compound, symmetry, functional, E_f [eV atom⁻¹], experimental value
KMn3O6, C2/c, r²SCAN+U, -1.97, -
rock-salt scandium monosulfide, -, r²SCAN, -2.11, "formation enthalpy = -413 kJ/mol (powder, 298 K, mass-loss Knudsen effusion)"
ScTiN2, R-3m, r²SCAN, -2.06, -
wurtzite-derived Zn3WN4, -, r²SCAN, -0.41, -